Computed values

cubic SnAg3NaSe4 (P-43m); PET-OMAD-S (machine-learned potential); formation energy per atom -0.19 eV atom⁻¹
monoclinic AgKO2 (C2/c), +0.5% biaxial strain in the (001) plane; r2SCAN; static εr 6.2
Al2B4AsP5 (Cm); HSE06; density 3.080 g/cc; ⟨dNN⟩ 2.046 angstrom; lattice constant a 18.31 angstrom; unit-cell parameter b 3.428 angstrom; unit-cell edge length c 5.939 angstrom; β angle of the conventional unit cell 108.9 °
monoclinic ZrSnS3Se (Cm); r²SCAN+D3(BJ)-ATM; calculated energy gap 0.31 eV
Nb3Te (Pm-3n); HSE12s+SOC; calculated energy gap 0.00 eV [measured: band gap 0 eV (A15, a metal, no gap)]
cubic MoTa2Nb (F-43m), on the lattice of NbW2Mo; r2SCAN; calculated energy gap 0.00 eV
monoclinic ScSbSe3 (P2_1/m); N12 (remark: doubtful: it includes the strain energy of another functional's geometry); formation energy per atom -0.88 eV atom⁻¹
monoclinic Bi3CuO6 (P2/m); PBEsol; VRH shear modulus G 35.61 GPa; polycrystalline Young's modulus (Hill) 95.06 GPa; polycrystalline Poisson's ratio ν (Hill average) 0.335; longitudinal sound speed in the polycrystalline material 3.969 km/s; aggregate shear-wave velocity VS 1.978 km/s
monoclinic Y2LuLaO6 (Pm), -1% uniaxial strain along [100]; PBEsol; average volume per atom 13.7 Å³/atom
Cd3Zn3S2Se4 (P3m1); PET-OMat-S (machine-learned potential); lowest zone-center optical phonon frequency (negative if imaginary) 26.38 cm^-1; mean κ_lat (T = 300 K) 4.425 W/m·K; 300 K lattice thermal conductivity (LTC) transverse to the c axis 4.405 W/m·K; c-axis component of the lattice thermal conductivity tensor at 300 K 4.463 W/m·K; directionally averaged lattice thermal conductivity at 300 K without isotope scattering 4.514 W/m·K
trigonal Au2Ca2PSb (P3m1), at 3 GPa; r2SCAN; relative change in volume ΔV/V0 -4.946 %
Lu6As2PSb3 (C2/m), on the lattice of La6As2PSb3; PBEsol; lowest zone-center optical phonon frequency (negative if imaginary) 40.72 cm^-1
orthorhombic Pd2NiTi (F222); r2SCAN; density 9.639 g/cc; ⟨dNN⟩ 2.668 angstrom; Pd–neighbour distance averaged over the 12 closest atoms 2.690 angstrom; Ni–neighbour distance averaged over the 12 closest atoms 2.690 angstrom
tetragonal In5PtBa (P4/mmm); HSE06; compression modulus 52 GPa
orthorhombic AuPtAg10 (Fmmm), +3% biaxial strain in the (100) plane; HSEsol; density of electronic states g(E) within roughly 0.4 eV on either side of the Fermi level 0.236 states/eV per atom; direction-averaged in-plane stress σip (positive for tension) 5.285 GPa
HfPd2 (I4/mmm); r2SCAN; lowest zone-center optical phonon frequency (negative if imaginary) 133.2 cm^-1
monoclinic CdCa4SrSe6 (C2/m), -3.6% biaxial strain in the (010) plane, other dimensions held; r²SCAN+SOC; total energy per atom referenced to zero strain 29.78 meV/atom; direction-averaged in-plane stress σip (positive for tension) -5.454 GPa
monoclinic Zn2SO (Pm); SCAN (remark: doubtful: it includes the strain energy of another functional's geometry); formation energy per atom -1.22 eV atom⁻¹
orthorhombic Sr3SiO (Imma); PBEsol; average volume per atom 25.0 Å³/atom [measured: Sr3SiO (Pnma): volume 25.54 Å³/atom (diffraction)]
monoclinic PbSi3C3Sn (Pm), +1% biaxial strain in the (001) plane; r2SCAN; density of electronic states g(E) within roughly 0.2 eV on either side of the Fermi level 0.287 states/eV per atom; total energy per atom referenced to zero strain 2.161 meV/atom; direction-averaged in-plane stress σip (positive for tension) 2.217 GPa
rhombohedral YSc3O6 (R-3); r2SCAN; lowest zone-center optical phonon frequency (negative if imaginary) 96.98 cm^-1; direction-averaged optical dielectric constant 4.177; n∞ (orientational average) 2.044; double refraction (ne − no) 0.017
orthorhombic AgFrO2 (Cmcm); PBEsol+U; static εr 7.4
tetragonal K2RbFrOBr2 (I4mm); LDA; calculated energy gap 0.81 eV
alpha-SnS (Pnma), -2% biaxial strain in the (100) plane; PBEsol (remark: doubtful: it relaxed to a cell whose proportions differ from the given one's by over 8%); total energy per atom referenced to zero strain 5.691 meV/atom; direction-averaged in-plane stress σip (positive for tension) -1.989 GPa